monoclinic Nb2HfN3 (P2/m) (15 GPa) was studied in r²SCAN, where its lattice constant a equals 5.395 Å, its lattice constant b equals 3.093 Å, its lattice constant c equals 7.567 Å, its density equals 10.69 g/cm³, its mean distance to the nearest neighbour equals 2.171 Å and its shortest distance from Hf to its first shell of neighbours equals 2.161 Å. Within PET-OMAD-S (machine-learned potential), orthorhombic Hf4CN3 (Cmmm) (+3% (100) biaxial strain) is found to have a volume of 12.1 Å³ per atom. Cr2AlSbSe6 (R3) was studied in PBEsol, where its electron effective mass equals 0.85 electron masses. Within LDA, monoclinic ordered W0.75Mo0.25Te0.25Se1.75 (Pm) ((001) in-plane biaxial strain of +3%, no out-of-plane cell relaxation) is found to have a calculated band gap of 0.00 eV. Within PBEsol, hexagonal Co2OS (P-6m2) (10 GPa) is found to have a density of states within about 0.2 eV of the Fermi level of 0.562 states/eV per atom and a mean Fermi velocity of 1.980 10⁵ m/s. tetragonal TaScO4 (I-4m2) was studied in LDA, where its hole mass (harmonic mean over directions) equals 1.642 m_e, its shear modulus (Hill average) equals 56.48 GPa, its Young's modulus (Hill average) equals 154.0 GPa, its elastic constant C11 equals 427.9 GPa and its elastic constant C12 equals 107.2 GPa. Within PBE, tetragonal Al2Hf3Ca3C2 (P-4m2) (+1% strain applied along the [110] axis) is found to have a lattice constant a of 4.676 Å, a lattice constant c of 9.460 Å, a density of 5.891 g/cm³, a mean distance to the nearest neighbour of 2.498 Å, a shortest distance from C to its first shell of neighbours of 2.176 Å and a longest distance from C to its first shell of neighbours of 2.554 Å. trigonal AlBP2 (P3m1) was studied in PET-OMAD-S (machine-learned potential), where its volume equals 15.7 Å³ per atom. rock-salt LaAs (Fm-3m) was studied in revPBE (remark: doubtful), where its density of states within about 0.2 eV of the Fermi level equals 0.073 states/eV per atom. Within PBE, BaCd3Se4 (Pm-3m) is found to have a density of 5.867 g/cm³, a mean distance to the nearest neighbour of 3.035 Å, a lattice constant a of 6.071 Å and a mean distance from the Se site to its 6 nearest neighbours of 3.035 Å. Within r²SCAN, tetragonal TiSF2 (P4/mmm) (in the unit cell of HfSF2) is found to have a mean distance to the nearest neighbour of 2.155 Å and a mean distance from the Ti site to its 4 nearest neighbours of 2.067 Å. hexagonal MoSi2 was studied in PET-OMat-S+D3(BJ) (machine-learned potential), where its volume equals 13.1 Å³ per atom. In experiments on MoSi2 (I4/mmm), the volume is 13.42 Å³/atom (diffraction). orthorhombic ordered Mg0.25Zn0.75O (Amm2) (-1.2% (010) biaxial strain) was studied in SCAN, where its calculated smallest direct gap equals 1.664 eV. Experiment gives Mg0.25Zn0.75O (alloy, wurtzite, P63mc) a band gap of 3.8 eV (film, 300 K, optical absorption). monoclinic Zn6STe5 (Cm) (-1% (010) biaxial strain) was studied in PET-MAD-S 1.6+D3(BJ) (machine-learned potential), where its energy relative to the unstrained cell equals 1.539 meV/atom and its mean in-plane stress, positive in tension equals -0.978 GPa. monoclinic Al3Ga2InN6 (Cm) (+1% strain applied along the [001] axis) was studied in PBEsol, where its volume equals 11.6 Å³ per atom. rhombohedral ordered Sr0.5Ca0.5F2 (R-3m) ((0001) in-plane biaxial strain of +3%, no out-of-plane cell relaxation) was studied in PET-OMAD-S (machine-learned potential) (remark: without LO-TO splitting), where its highest zone-center phonon equals 304 cm⁻¹. Within PBE, orthorhombic Co2BeO3 (Imm2) (-3% (001) biaxial strain) (remark: doubtful) is found to have a mean in-plane stress, positive in tension of -3.944 GPa. rhombohedral ordered Hf0.5Zr0.25Ti0.25O2 (R3m) (2 GPa) was studied in r²SCAN, where its electron effective mass equals 2.73 electron masses. Within PBE, CoNi3V8 (Pm-3m) is found to have a density of states within about 0.4 eV of the Fermi level of 1.730 states/eV per atom, a spin polarisation near the Fermi level of 4.01 % and a largest spin moment on one atom of 0.386 μB. Within PBE, rhombohedral ordered Sn0.25Ge0.375Si0.375 (R3m) is found to have a density of states within about 0.2 eV of the Fermi level of 0.054 states/eV per atom. BaSrHfTiO6 (Pmmm) was studied in WC, where its electron effective mass equals 0.60 electron masses. hexagonal Co3Ti3Ge2Si (P-62m) ((0001) in-plane biaxial strain of +1%, no out-of-plane cell relaxation) was studied in PBEsol, where its magnetic moment equals 0.07 μB per atom. Within PET-OMat-S (machine-learned potential), NiRu (P4/mmm) (on the lattice of NiCu) is found to have a lowest optical phonon at the zone centre (negative if imaginary) of 224.8 cm⁻¹. Within PBE, orthorhombic ZnCdNiFe (Pmm2) (-1.2% (001) biaxial strain) is found to have a lattice constant a of 2.721 Å, a lattice constant b of 4.320 Å, a lattice constant c of 4.850 Å, a density of 8.513 g/cm³, a mean distance to the nearest neighbour of 2.614 Å and a shortest distance from Ni to its first shell of neighbours of 2.557 Å.